HgFe2O4 (I41/amd) by PBE+U → maximum local spin moment 4.280 μB
YAP (YAlO3) by GGA-PBEsol → enthalpy of formation -3.4 eV atom⁻¹; vs observed: formation enthalpy = -1813.4 kJ/mol (perovskite, 298 K)
GaYN2 (P3m1) by GGA-PBEsol → m_e* 0.14 m0
tetragonal Ba4HfSnZr2O12 (No. 123) by GGA-PBEsol (remark: doubtful) → m_e* 0.52 m0
rhombohedral TiHfCN (No. 160), +1.2% axial strain in the [1-100] direction by GGA-PBEsol → N(E) within ~0.2 eV of E_F 0.306 states/eV per atom, mean magnitude of the group velocity on the Fermi surface 6.447 10⁵ m/s
trigonal Ba3Si6N2O12 (No. 147), +1% axial strain in the [1-100] direction by r²SCAN → m_e* 0.51 m0
AgTa3O8 (Pmmn) by r²SCAN (remark: doubtful: it includes the strain energy of another functional's geometry) → enthalpy of formation -2.7 eV atom⁻¹
NaTl-type LiCd by RPBE → N(E) within ~0.2 eV of E_F 0.333 states/eV per atom, mean magnitude of the group velocity on the Fermi surface 10.40 10⁵ m/s
tetragonal SrVP2 (No. 139) by optB88-vdW → N(E) within ~0.2 eV of E_F 0.584 states/eV per atom
hexagonal Ca2Sc2CAs2 (No. 187) by SevenNet-l3i5 (machine-learned potential) → C44 32.38 GPa, Voigt-Reuss-Hill Poisson ratio ν_VRH 0.345, polycrystalline P-wave velocity 5.588 km/s, transverse elastic wave velocity in the polycrystal 2.721 km/s, Debye temperature from elastic constants 319.8 K
cubic AlAg (No. 221) by LDA+SOC → N(E) within ~0.2 eV of E_F 0.455 states/eV per atom, mean magnitude of the group velocity on the Fermi surface 8.735 10⁵ m/s
rhombohedral PtCu4 (No. 166), +1% biaxial strain parallel to (0001) by rSCAN → calculated band gap E_g 0.0 eV
Li2NbSe2 (P-4m2), P-4m2 order with 33% unlike pairs by GGA-PBEsol → calculated band gap E_g 0.0 eV
Ga6InAlN8 (P-42m), -0.5% biaxial strain in the (001) plane by GGA-PBEsol → average volume per atom 12 Å^3/atom
tetragonal YSc2AlN4 (No. 119), +0.75% axial strain in the [100] direction by SevenNet-0+D3(BJ) (machine-learned potential) → energy difference ΔE with respect to the unstrained lattice 0.547 meV per atom, uniaxial normal stress (compression negative) 1.998 GPa
hexagonal Hf6AlBSb (No. 174), using the Ti6AlBSb cell parameters by GGA-PBEsol → calculated band gap E_g 0.0 eV
tetragonal PbTiO3 (P4mm) by DFT-LDA → average volume per atom 12 Å^3/atom; vs observed: volume = 12.68 Å³/atom (298 K, diffraction)
Sn2GeSiO8 (P2/m) by GGA-PBE → m_e* 0.23 m0
tetragonal BaCaHf2O6 (No. 121), at 4.5 gigapascals by GGA-PBEsol → average volume per atom 13 Å^3/atom
monoclinic CuC5N3H4S (No. 4), at 4 gigapascals by PBE+D3(BJ) → average volume per atom 10 Å^3/atom
monoclinic LuTaO4 (No. 4) by MACE-MPA-0 (machine-learned potential) (remark: without LO-TO splitting) → highest Γ-point phonon frequency 776 cm⁻¹
C (Fmmm) by DFT-LDA → average volume per atom 8 Å^3/atom; vs observed: volume = 8.74 Å³/atom (diffraction)
D022-TiGa3, -1% axial strain in the [110] direction by GGA-PBE → average volume per atom 16 Å^3/atom; vs observed: unstrained TiGa3 (I4/mmm): volume = 15.67 Å³/atom (diffraction)
NiAs-type PdSb, +4.5% biaxial strain parallel to (10-10) by GGA-PBE → softest optical mode frequency at q = 0 (negative if unstable) 73.34 cm⁻¹
Li2TaNbO6 (C2/m) by GGA-PBE (remark: doubtful: it includes the strain energy of another functional's geometry) → enthalpy of formation -2.6 eV atom⁻¹
cubic AgGa (No. 221) by GGA-PBEsol → average volume per atom 17 Å^3/atom; vs observed: volume = 15.94 Å³/atom (diffraction)
β-quartz SiO2, -1.5% biaxial strain parallel to (11-20) by GGA-PBE → cell length a 5.094 Å, c 5.529 Å, mass per unit volume 2.374 g/cm3, average nearest-neighbour interatomic distance 1.626 Å, shortest O nearest-neighbour distance 1.625 Å, longest O–neighbour distance in the first coordination sphere 1.630 Å; vs observed: unstrained SiO2 (high quartz, P6222): a = 4.999, c = 5.457 Å (high-temperature form); unstrained SiO2 (β-quartz, P6222): density = 2.53 g/cm³
RuTe2 (Pa-3) by GGA-PBE → softest optical mode frequency at q = 0 (negative if unstable) 98.37 cm⁻¹
rhombohedral Ba2SrP2O8 (No. 166) by GGA-PBEsol → enthalpy of formation -3.0 eV atom⁻¹
LiCo3O6 (C2/m), -1% biaxial strain in the (001) plane by vdW-DF-C09 → calculated band gap E_g 0.0 eV
Al3BP4 (R3m) by DFT-LDA → average volume per atom 18 Å^3/atom
FeGaO2I2, 2D form by GGA-PBEsol (remark: doubtful) → CBM depth below vacuum 5.3 eV